Simulation summary

trigonal B4N2PAs [#156]
functional: PET-OMat-S (machine-learned potential)
bulk modulus: 194 GPa

L12 Pt3Ga
functional: HSE06
density of states within about 0.2 eV of the Fermi level: 0.546 states/eV per atom
mean Fermi velocity: 4.152 10⁵ m/s

monoclinic ZrPtSTe3 [#6]
functional: r2SCAN+D3(BJ)
lattice constant a: 6.140 Å
lattice constant b: 3.867 Å
lattice constant c: 6.475 Å
density: 7.572 g/cm³
mean distance to the nearest neighbour: 2.597 Å
mean distance from Te to its 3 nearest neighbours: 2.841 Å

orthorhombic ordered Cs0.5Rb0.5PbBr3 [#31]
functional: HSE06
remark: doubtful: it includes the strain energy of another functional's geometry
energy of mixing from CsPbBr3 and RbPbBr3 in the Pnma structure: 0.177 meV/atom

antiperovskite Ca3SnO [Pm-3m], -1.5% uniaxial strain along [111]
functional: rev-vdW-DF2
volume: 22.2 Å³/atom
measured: unstrained Ca3SnO (Pm-3m): volume 22.59 Å³/atom (diffraction)

orthorhombic SrCaAuAl [#38]
functional: PET-OMAD-S (machine-learned potential)
bulk modulus: 32 GPa

MoPt3Al2 [P4/mmm], on the lattice of MoRh3Al2
functional: HSE06
computed band gap: 0.00 eV

PdNi2Al [P4/mmm]
functional: r2SCAN
lattice constant a: 3.622 Å
lattice constant c: 3.722 Å
density: 8.530 g/cm³
mean distance to the nearest neighbour: 2.561 Å
shortest distance from Pd to its first shell of neighbours: 2.561 Å
longest distance from Pd to its first shell of neighbours: 2.597 Å

Zr3IrZnNiAl3 [P-6]
functional: r2SCAN
formation energy: -0.77 eV/atom

Ti3InZn2 [P4/mmm]
functional: HISS
density of states within about 0.2 eV of the Fermi level: 0.668 states/eV per atom

Ti3Cu [P4/mmm]
functional: PET-OMAD-S (machine-learned potential)
bulk modulus: 112 GPa

orthorhombic Y2NiSi [#38]
functional: PBEsol
computed band gap: 0.00 eV